PBEsol predicts that Sr2ZrPbO6 (space group No. 225) has a shear modulus (Hill average) of 71.08 GPa, a Young's modulus (Hill average) of 183.4 GPa, an elastic constant C11 of 280.7 GPa, an elastic constant C12 of 78.16 GPa and an elastic constant C44 of 55.91 GPa.

SCAN gives InSbSeTe2 (space group Imm2) (remark: doubtful: it includes the strain energy of another functional's geometry) a formation energy of -0.1 eV/atom.

Stillinger-Weber (force field) gives Cd6Se5Te (space group No. 8) (ε_biax = +2.25% in the (010) plane) an energy relative to the unstrained cell of 8.884 meV/atom and a mean in-plane stress, positive in tension of 2.163 GPa.

PW91 gives sodium iodide (space group No. 225) (at 0.5 GPa) a volume of 34 Å³/atom. When NaI (Fm-3m) at ambient pressure is measured, the volume is 33.90 Å³/atom (diffraction).